GGA-PBEsol predicts that a (11-20) slab of Ga2PAs (space group P3m1) (d_slab = 7.8 Å) has an ionization potential of 5.36 eV.
GGA-PBEsol gives a (11-20) slab of CuPt-ordered GaAlAs2 (d_slab = 4.0 Å) an ionization potential of 5.45 eV.
optB88-vdW predicts that an isolated sheet of GeSb2SeTe3 (space group R3m) (2 monolayers) has a cleavage energy of 0.50 J/m².
r2SCAN+D3(BJ)-ATM gives V_Te^{0} (next to 1 Hf and 2 Pt) in a sheet of HfPtSe2Te2 (calculated in a cell of 36 atoms) a density of states within about 0.4 eV of the Fermi level of 0.206 states/eV per atom.
r²SCAN predicts that the scandium indium nitride ScIn3N4 (space group Pm-3m) has an elastic Debye temperature of 559.7 K.
GGA-PBEsol predicts that the La-Co-Ni compound LaCo4Ni (space group Cmmm) has a formation energy of -0.05 eV per atom.
In the lab, BP (adamantine, F-43m) shows a band gap of 2.0 eV (300 K). HSE06@PBE predicts that wurtzite BP has a calculated widest gap near the Fermi level of 1.763 eV and a calculated gap between filled and empty levels of 1.763 eV.
Measurements on CoCl2 (rhombohedral, R-3m) find an ordered moment of 3 μB (for Co, neutron diffraction). GGA-PBE predicts that the cobalt chloride CoCl2 (space group I-42d) has a largest spin moment on one atom of 2.315 μB.
Experimentally, the (111) surface of Pt (Fm-3m) has a work function of 5.7 eV (fcc, (111) face). GGA-PBE gives a (111) slab of face-centered cubic Pt (d_slab = 16.0 Å) a work function of 5.68 eV.
Experimentally, bulk Al2O3 (hR10, R-3c) has a band gap of 8.7 eV (ceramic, >99% purity). HSE06@PBE predicts that a (001) slab of theta-Al2O3 (d_slab = 22.0 Å) has a calculated smallest direct gap of 4.583 eV.
GGA-PBE gives a (110) slab of B2 TaW (d_slab = 4.6 Å) a work function of 4.62 eV.
GGA-PBE gives MnP-type NiSi a density of states within about 0.2 eV of the Fermi level of 0.258 states/eV per atom.